Computed values

r²SCAN predicts that Ba5Y2Al2ZrO13 (P63/mmc) has a volume per atom of 17 A^3/atom.

As measured, LiClO4·3H2O (P63mc) has a volume of 9.38 Å³/atom (diffraction). r2SCAN+rVV10 gives LiClO₄·3H₂O (P6₃mc) a volume per atom of 9 A^3/atom.

r²SCAN predicts that Ba₂InO₃F (P4/nmm) has a volume per atom of 17 A^3/atom.

r²SCAN predicts that YAu2Si2 (I4/mmm) has a volume per atom of 18 A^3/atom.

r2SCAN+rVV10 predicts that Sr₂ZnAsP (Cmc2₁) has a volume per atom of 26 A^3/atom.

r²SCAN gives Ba3SrO4 (Cmmm) a volume per atom of 20 A^3/atom.

r²SCAN gives Na₃Sn₂ClF₆ (R3̄c) a volume per atom of 17 A^3/atom.

r²SCAN predicts that SrCaO2 (I41/amd) has a volume per atom of 16 A^3/atom.

r2SCAN+rVV10 gives Ba₃AsN (C2/m) a volume per atom of 30 A^3/atom.

r²SCAN gives NaHgPO₄ (Cmcm) a volume per atom of 13 A^3/atom.

r²SCAN gives La(CN₂)F (Cmcm) a volume per atom of 13 A^3/atom.

r2SCAN+rVV10 gives Hg₄CdS₅ (P3m1) a volume per atom of 26 A^3/atom.